DFT results

compound, symmetry, experiment, functional, remark, calculated electronic band gap [eV]
Sc4In5Ga2, P2/m, -, r²SCAN, -, 0.00
Na(NH3)2Br, C2/c, -, HSE06, -, 5.29
Rb2Cr2UO10, "P-1, No. 2", -, r²SCAN, -, 2.58
FrCl5, "C2/m, No. 12", -, HSE06, -, 3.51
(NO2)RhF6, "P2/m, No. 10", -, HSE06, -, 2.06
Li4Al3Ge3O12Cl, P-43n, -, HSE06, -, 5.93
LaRhTeO6, "P-31c, No. 163", -, HSE06, -, 4.12
HfCuAuAl, "F-43m, No. 216", -, r²SCAN, -, 0.00
CeRu2Ge2, "I4/mmm, No. 139", "band gap 0 eV (a metal, no gap)", HSE06, -, 0.00
LiTl3Te2S6, "C2/m, No. 12", -, HSE06, -, 0.64
LiTiCoSn, "F-43m, No. 216", -, HSE06, -, 1.52
Zn2Ni3O8, "P63mc, No. 186", -, r2SCAN+U, -, 0.61
ZnCoFe4O8, F-43m, "ZnCoFe4O8 (alloy, Fd-3m): band gap 1.31 eV (diffuse reflectance)", GW (G₀W₀@HSE06), -, 2.58
Cs3NaPu2Cl9, "P-3m1, No. 164", -, HSE06, -, 0.00
K3Sr2SbO6, "C2/m, No. 12", -, HSE06, -, 4.01
KNd(SO4)2·H2O, "P21/c, No. 14", -, HSE06, 4f levels left out, 7.53